Simulation summary

RuAl2 (I4/mmm, tetragonal), under uniaxial strain of +2% in the [100] direction by PBE => lattice constant c 8.421 Å, density 6.073 g/cm³, mean distance to the nearest neighbour 2.617 Å, shortest distance from Ru to its first shell of neighbours 2.617 Å, longest distance from Ru to its first shell of neighbours 3.213 Å, mean transverse strain -0.545 % [experiment: unstrained RuAl2 (Fddd): density 6.206 g/cm³ (X-ray)]
ordered W0.5Mo0.5O3 (P4cc, tetragonal), (100) biaxial strain, ε = -0.5% by PBEsol => lattice constant c 7.934 Å, density 5.841 g/cm³, mean distance to the nearest neighbour 1.812 Å, longest distance from W to its first shell of neighbours 1.897 Å, strain normal to the (100) plane 0.102 %
MnO (R-3m, rhombohedral), under uniaxial strain of -1% in the [11-20] direction by PBEsol => lattice constant c 7.310 Å, density 5.676 g/cm³, mean distance to the nearest neighbour 2.176 Å, shortest distance from Mn to its first shell of neighbours 2.176 Å, longest distance from Mn to its first shell of neighbours 2.195 Å, mean transverse strain 0.385 % [experiment: unstrained MnO (R-3m): a = 3.15, c = 7.592 Å (2 K, neutron powder diffraction); unstrained MnO (manganosite, Fm-3m): density 5.4 g/cm³]
CoNiSi4 (R-3m, rhombohedral), (10-10) biaxial strain, ε = -1% by PBEsol => lattice constant c 18.30 Å, density 5.091 g/cm³, mean distance to the nearest neighbour 2.278 Å, shortest distance from Co to its first shell of neighbours 2.261 Å, longest distance from Co to its first shell of neighbours 2.300 Å, strain normal to the (10-10) plane 0.854 %
HfZr3O8 (P-4m2), +1.5% biaxial strain in the (100) plane by PBE => lattice constant c 10.69 Å, density 6.875 g/cm³, mean distance to the nearest neighbour 2.069 Å, shortest distance from O to its first shell of neighbours 2.054 Å, longest distance from O to its first shell of neighbours 2.089 Å, strain normal to the (100) plane -1.156 %
Li2CdZnF6 (R3), +0.8% uniaxial strain along [11-20] by PBEsol => lattice constant c 14.05 Å, density 4.556 g/cm³, mean distance to the nearest neighbour 1.975 Å, shortest distance from Zn to its first shell of neighbours 2.007 Å, longest distance from Zn to its first shell of neighbours 2.093 Å, mean transverse strain -0.243 %
ordered Zr0.2Ti0.8N (I4/m, tetragonal), under uniaxial strain of -1.2% in the [100] direction by PBE => lattice constant c 4.355 Å, density 5.801 g/cm³, mean distance to the nearest neighbour 2.096 Å, shortest distance from Ti to its first shell of neighbours 2.066 Å, longest distance from Ti to its first shell of neighbours 2.185 Å, mean transverse strain 0.246 %
GeS (R3m, rhombohedral), under uniaxial strain of +1% in the [0001] direction by PBEsol (remark: doubtful) => lattice constant c 9.567 Å, longest distance from Ge to its first shell of neighbours 2.845 Å